Q: What does DFT (PBEsol) give for a M-YTaO4(110) slab (thickness t = 9.5 Å)?
A: The calculated band gap E_g is 3.82 eV.
As measured, bulk YTaO4 (C2/c) has an optical gap of 5.0 eV (single crystal, absorption edge from Tauc plots of polarized transmittance).

Task: estimate the optB86b-vdW result for a (110) slab of TiRuRhZn (approximately 8 Å thick, with Pd on the outermost Rh sites).
Answer: calculated band gap E_g 0.00 eV